Computed values

crystal; space group; system; theory; remark; result; experimental value
ilmenite-type MnSnO3; -; -; DFT (LDA); -; net moment 0.0 μB/atom; -
Sr2PbSnO6; No. 12; +1.5% (001) biaxial strain; DFT (PBE); -; calculated smallest direct gap 0.910 eV; -
CsCdMnF6; No. 74; -; PBE+U; -; volume 18 Å³/atom; -
NiPt2; No. 225; -; DFT (LDA); -; lowest optical phonon at the zone centre (negative if imaginary) 130.6 cm⁻¹; -
ZnTe; No. 216; +1.6% (001) biaxial strain; bond-order (force field); without LO-TO splitting; top optical phonon 239 cm-1; unstrained ZnTe (zinc blende, F-43m): highest zone-centre phonon 177 cm⁻¹ (single crystal, 300 K, off-resonance Raman)
TiTaNb2N4; No. 123; external pressure of 6 GPa; DFT (PBEsol); -; "lattice constant a 3.055 Å; lattice constant c 8.600 Å; density 9.735 g/cm³; mean distance to the nearest neighbour 2.121 Å; shortest distance from N to its first shell of neighbours 2.102 Å; longest distance from N to its first shell of neighbours 2.198 Å"; -
2H-CuAlO2; P63/mmc; +2.4% biaxial strain in the (0001) plane, other dimensions held; DFT (r2SCAN); -; "energy relative to the unstrained cell 13.45 meV/atom; mean in-plane stress, positive in tension 8.604 GPa"; -
LaAl3C3; P63/mmc; +1.2% biaxial strain in the (0001) plane; DFT (PBEsol); -; "density of states within about 0.4 eV of the Fermi level 0.168 states/eV per atom; energy relative to the unstrained cell 3.818 meV/atom; mean in-plane stress, positive in tension 3.819 GPa"; -
InScN2; No. 156; external pressure of 3 GPa; DFT (PBEsol); -; "lowest optical phonon at the zone centre (negative if imaginary) 122.2 cm⁻¹; mean electronic relative permittivity 6.882"; -
ScBAl2N4; Pm; -; DFT (PBEsol); -; "density 3.461 g/cm³; mean distance to the nearest neighbour 1.761 Å; lattice constant a 4.687 Å; lattice constant b 3.059 Å; lattice constant c 5.548 Å; β of the conventional cell 90.12 °"; -
InB3Sb4; No. 6; -; PET-MAD-S 1.6 (machine-learned potential); -; volume 22 Å³/atom; -
hexagonal diamond Si; -; -; GW (G0W0@LDA); -; calculated band gap 1.0 eV; band gap 1.2 eV (4-layer polytype, optical transmission)
LaAgO3; No. 221; -; rSCAN; -; density of states within about 0.2 eV of the Fermi level 0.169 states/eV per atom; -
CsBiF4; R-3m; at 3 GPa; DFT (r2SCAN); -; volume 19 Å³/atom; -
LaLuAl2O6; No. 123; external pressure of 6 GPa; DFT (PBE); -; volume 10 Å³/atom; -
Pb4Se3S; No. 221; -; DFT (PBE); -; volume 29 Å³/atom; -
IrCo2Ag; No. 156; -; DFT (LDA); doubtful: it includes the strain energy of another functional's geometry; energy of formation 0.3 eV/atom; -
PdNi3Ge4; Pm; -; DFT (r2SCAN); -; density of states within about 0.2 eV of the Fermi level 0.320 states/eV per atom; -
BiSb5Se6; P3m1; -; MACE-MPA-0+D3(BJ) (machine-learned potential); -; "shear modulus (Hill average) 17.41 GPa; Young's modulus (Hill average) 45.87 GPa; elastic constant C11 73.00 GPa; elastic constant C12 29.99 GPa; elastic constant C13 31.78 GPa; elastic constant C33 49.77 GPa"; -
TaHfSi2; No. 166; -; DFT (PBEsol); -; volume 18 Å³/atom; -
CSi5; No. 38; -; DFT (r2SCAN); -; volume 17 Å³/atom; -
antiperovskite Na3OCl; -; -2% (111) biaxial strain; DFT (PBEsol); -; "lattice constant a 4.446 Å; density 2.278 g/cm³; mean distance to the nearest neighbour 2.399 Å; shortest distance from O to its first shell of neighbours 2.223 Å; longest distance from O to its first shell of neighbours 2.223 Å; strain normal to the (111) plane 1.506 %"; unstrained Na3OCl (Pm-3m): a = 4.5 Å
cubic PbTiO3; No. 221; -; DFT (PBEsol); -; lowest optical phonon at the zone centre (negative if imaginary) -151.7 cm⁻¹; -
YInGeMoS8; No. 119; -; DFT (PBEsol); -; "lattice constant a 8.651 Å; lattice constant c 7.644 Å; density 3.650 g/cm³; mean distance to the nearest neighbour 2.292 Å"; -